First-principles data

crystal	space group	system	theory	result	expt.
KScTi₂O₆ (potassium scandium titanium oxide)	No. 25	at 5 GPa	DFT (PBEsol)	lattice constant a 3.351 Å; b 7.425 Å; c-axis lattice parameter 4.740 Å; mass per unit volume 3.883 g/cm3; mean nearest-neighbour distance 1.934 Å; min. K–1NN distance 2.506 Å	-
Ta₆NbC₇ (tantalum niobium carbide)	No. 71	(010) in-plane biaxial strain of +2%	r2SCAN meta-GGA	lattice constant a 3.217 Å; b 4.442 Å; c-axis lattice parameter 22.54 Å; mass per unit volume 13.02 g/cm3; mean nearest-neighbour distance 2.221 Å; min. Ta–1NN distance 2.221 Å	-
Ta₂MoReS₈ (tantalum molybdenum rhenium sulfide)	No. 8	(100) in-plane biaxial strain of +2.4%	r²SCAN+D3(BJ)	lattice constant a 12.21 Å; b 3.320 Å; c-axis lattice parameter 11.45 Å; mass per unit volume 6.529 g/cm3; mean nearest-neighbour distance 2.429 Å; min. S–1NN distance 2.394 Å	-
K₂CdHgCl₆ (potassium cadmium mercury chloride)	No. 123	at 4.5 GPa	DFT (PBEsol)	lattice constant a 5.022 Å; c-axis lattice parameter 10.07 Å; mass per unit volume 3.947 g/cm3; mean nearest-neighbour distance 2.706 Å; min. Hg–1NN distance 2.511 Å; longest Hg bond length in the first coordination shell 2.551 Å	-
TlAuSe (thallium gold selenide)	No. 123	at 15 GPa	DFT (PBEsol)	lattice constant a 3.508 Å; c-axis lattice parameter 5.481 Å; mass per unit volume 11.83 g/cm3; mean nearest-neighbour distance 2.567 Å; mean Au-site bond distance (CN = 4) 2.481 Å	-
Pt₄SiGe₃	No. 6	at 6 GPa	DFT (PBEsol)	lattice constant a 5.650 Å; b 3.641 Å; c-axis lattice parameter 5.974 Å; mass per unit volume 13.87 g/cm3; mean nearest-neighbour distance 2.453 Å; mean Pt-site bond distance (CN = 10) 2.690 Å	-
CuAu-ordered AlInAs2	P-4m2	+0.8% uniaxial strain along [110]	DFT (PBEsol)	lattice constant a 4.169 Å; c-axis lattice parameter 5.857 Å; mass per unit volume 4.757 g/cm3; mean nearest-neighbour distance 2.514 Å; min. In–1NN distance 2.619 Å; longest In bond length in the first coordination shell 2.619 Å	-
SnTiS₂Se₂	No. 156	(0001) in-plane biaxial strain of +1%	rVV10	lattice constant a 3.724 Å; c-axis lattice parameter 11.81 Å; mass per unit volume 4.551 g/cm3; mean nearest-neighbour distance 2.597 Å; min. Ti–1NN distance 2.480 Å; longest Ti bond length in the first coordination shell 2.651 Å	-
Fe₆PtGe (iron platinum germanide)	No. 123	uniaxial strain ε = -0.8% along [001]	DFT (PBE)	lattice constant a 3.778 Å; c-axis lattice parameter 6.979 Å; mass per unit volume 10.05 g/cm3; mean nearest-neighbour distance 2.552 Å; min. Fe–1NN distance 2.532 Å; longest Fe bond length in the first coordination shell 2.671 Å	-
Pt₂SiGe	No. 26	uniaxial strain ε = +0.75% along [100]	DFT (PBE)	lattice constant a 3.712 Å; b 6.094 Å; c-axis lattice parameter 5.728 Å; mass per unit volume 12.58 g/cm3; mean nearest-neighbour distance 2.456 Å; min. Si–1NN distance 2.413 Å	-
ScNiSn intermetallic	No. 62	-	DFT (PBE)	lattice constant a 6.660 Å; b 4.381 Å; c-axis lattice parameter 7.503 Å	a = 6.625, b = 4.333, c = 7.536 Å (diffraction, on the paper's own axes)
Mn₂CoNi intermetallic	No. 123	-	r2SCAN meta-GGA	lattice constant a 2.881 Å; c-axis lattice parameter 5.781 Å; mass per unit volume 7.873 g/cm3; mean nearest-neighbour distance 2.487 Å	-